Simulation summary

When TiOCl [No. 59] (+3% (001) biaxial strain) is calculated with r2SCAN+D3(BJ), the a-axis length is 3.343 Å, the lattice constant b is 4.117 Å, the c is 7.223 Å, the calculated density is 3.317 g/cm³, the avg. NN distance r_NN is 2.165 Å and the longest Ti bond length in the first coordination shell is 2.060 Å. In the lab, TiOCl (Pmmn) shows a = 3.361, b = 3.786, c = 8.045 Å (diffraction, on the paper's own axes). In the lab, unstrained TiOCl (Pmmn) shows a density of 3.14 g/cm³ (298 K).

When ZrMo3Te8 [Pm] (at 2 GPa) is calculated with rVV10, the a-axis length is 6.596 Å, the lattice constant b is 3.545 Å, the c is 13.45 Å, the calculated density is 7.409 g/cm³, the avg. NN distance r_NN is 2.791 Å and the distance from molybdenum to the closest atom in its first coordination shell is 2.731 Å.

We ran DFT-r2SCAN on TiNbRu4IrAl3 [No. 38] and found that its a-axis length is 3.074 Å, its lattice constant b is 4.317 Å, its c is 21.34 Å, its calculated density is 9.598 g/cm³, its avg. NN distance r_NN is 2.566 Å and its distance from titanium to the closest atom in its first coordination shell is 2.504 Å.

When TiW [No. 65] (+1.6% (010) biaxial strain) is calculated with DFT-PBE, the a-axis length is 3.224 Å, the lattice constant b is 4.479 Å, the c is 4.559 Å, the calculated density is 11.69 g/cm³, the avg. NN distance r_NN is 2.759 Å and the distance from tungsten to the closest atom in its first coordination shell is 2.759 Å.

We ran DFT-PBEsol on AuSbTe2O8 [P2] and found that its a-axis length is 5.206 Å, its lattice constant b is 6.569 Å, its c is 5.382 Å, its calculated density is 6.510 g/cm³, its avg. NN distance r_NN is 1.963 Å and its conventional unit-cell parameter β is 103.4 deg.

When Ca3SnI8 [P3m1] is calculated with rev-vdW-DF2, the a-axis length is 4.469 Å, the c is 27.94 Å, the calculated density is 4.310 g/cm³ and the avg. NN distance r_NN is 3.149 Å.

When SnCSi2O8 [No. 5] (under an applied pressure of 4 GPa) is calculated with DFT-PBE, the a-axis length is 6.286 Å, the lattice constant b is 6.309 Å, the c is 7.020 Å, the calculated density is 3.756 g/cm³, the avg. NN distance r_NN is 1.562 Å and the distance from silicon to the closest atom in its first coordination shell is 1.631 Å.

When ordered Ba0.5Ca0.5HfO3 [No. 25] (under an applied pressure of 2 GPa) is calculated with DFT-PBEsol, the a-axis length is 4.099 Å, the lattice constant b is 5.801 Å, the c is 5.872 Å, the calculated density is 7.496 g/cm³, the avg. NN distance r_NN is 2.147 Å and the distance from barium to the closest atom in its first coordination shell is 2.839 Å.

When LiZnBiS4 [No. 82] (under an applied pressure of 0.5 GPa) is calculated with DFT-PBE, the a-axis length is 5.712 Å, the c is 10.56 Å, the calculated density is 3.948 g/cm³, the avg. NN distance r_NN is 2.379 Å and the avg. NN distance at the Bi site (4 neighbors) is 2.497 Å.

We ran DFT-PBEsol on ordered MgS0.25Se0.25Te0.5 [No. 25] and found that its a-axis length is 4.335 Å, its lattice constant b is 8.685 Å, its c is 6.058 Å, its calculated density is 3.374 g/cm³ and its avg. NN distance r_NN is 2.580 Å.

When TaW2Mo2 [No. 139] is calculated with DFT-PBE, the a-axis length is 3.193 Å, the c is 16.06 Å, the calculated density is 15.02 g/cm³ and the avg. NN distance r_NN is 2.751 Å.

When ordered Ga0.5Al0.5Sb [No. 115] (-3% (001) biaxial strain) is calculated with DFT-PBE, the a-axis length is 4.275 Å, the c is 6.371 Å, the calculated density is 4.853 g/cm³, the avg. NN distance r_NN is 2.664 Å, the distance from aluminum to the closest atom in its first coordination shell is 2.668 Å and the longest Al bond length in the first coordination shell is 2.668 Å.

We ran DFT-PBEsol on La2ScAlO6 [No. 148] (-2% (0001) biaxial strain) and found that its a-axis length is 5.445 Å, its c is 13.56 Å, its calculated density is 6.377 g/cm³, its avg. NN distance r_NN is 2.002 Å, its distance from lanthanum to the closest atom in its first coordination shell is 2.376 Å and its longest La bond length in the first coordination shell is 2.376 Å.

We ran DFT-PBE on ordered Ta0.4Nb0.6N [No. 8] (-1% (001) biaxial strain) and found that its a-axis length is 12.52 Å, its lattice constant b is 2.928 Å, its c is 5.915 Å, its calculated density is 10.94 g/cm³, its avg. NN distance r_NN is 2.213 Å and its distance from niobium to the closest atom in its first coordination shell is 2.216 Å.

When Ga [Cmce] (-1.2% biaxial strain in the (001) plane) is calculated with DFT-PBEsol, the a-axis length is 4.444 Å, the lattice constant b is 7.555 Å, the c is 4.553 Å, the calculated density is 6.059 g/cm³, the avg. NN distance r_NN is 2.477 Å and the distance from gallium to the closest atom in its first coordination shell is 2.477 Å. In the lab, Ga (A11, Cmce) shows a = 4.52 Å (293 K, on the paper's own axes). In the lab, unstrained Ga (α, Cmce) shows a density of 5.9 g/cm³.

When K2Fe2Ge2O7 [No. 8] is calculated with PBE+U, the a-axis length is 5.359 Å, the lattice constant b is 9.225 Å, the c is 6.922 Å and the conventional unit-cell parameter β is 91.00 deg.

When SrNi3Cr4O12 [No. 204] is calculated with PBE+U, the a-axis length is 7.406 Å.

When cinnabar HgTe is calculated with DFT-r2SCAN (remark: doubtful), the a-axis length is 4.675 Å.

When TiVO4 [No. 119] (initial symmetry I-4m2) is calculated with DFT-PBE, the a-axis length is 3.767 Å, the c is 9.566 Å, the calculated density is 3.984 g/cm³, the avg. NN distance r_NN is 1.927 Å and the shortest distance between vanadium and a neighbouring atom is 1.919 Å.

When SnWTe4 [No. 187] (+1.5% (0001) biaxial strain) is calculated with rev-vdW-DF2, the a-axis length is 3.678 Å, the c is 14.87 Å, the calculated density is 7.752 g/cm³, the avg. NN distance r_NN is 2.928 Å, the distance from tungsten to the closest atom in its first coordination shell is 2.767 Å and the longest W bond length in the first coordination shell is 2.767 Å.

When Hf3ZrC4 [R-3m] (-0.75% uniaxial strain along [0001]) is calculated with DFT-PBE, the a-axis length is 3.305 Å, the c is 32.09 Å, the calculated density is 11.07 g/cm³, the avg. NN distance r_NN is 2.327 Å, the distance from carbon to the closest atom in its first coordination shell is 2.323 Å and the longest C bond length in the first coordination shell is 2.345 Å.

We ran PBE+D3(BJ) on ordered Ta0.5Nb0.5MoS4 [No. 44] (+1% (010) biaxial strain) and found that its a-axis length is 3.256 Å, its lattice constant b is 23.90 Å, its c is 5.647 Å, its calculated density is 5.458 g/cm³, its avg. NN distance r_NN is 2.437 Å and its distance from tantalum to the closest atom in its first coordination shell is 2.447 Å.

When CoWO3F [No. 14] is calculated with PBE+U, the a-axis length is 4.622 Å, the lattice constant b is 5.035 Å, the c is 12.61 Å and the conventional unit-cell parameter β is 108.3 deg.

When WSiC2 [No. 186] is calculated with DFT-PBE, the a-axis length is 3.107 Å, the c is 11.28 Å, the calculated density is 8.308 g/cm³, the avg. NN distance r_NN is 1.943 Å, the distance from silicon to the closest atom in its first coordination shell is 1.882 Å and the longest Si bond length in the first coordination shell is 1.963 Å.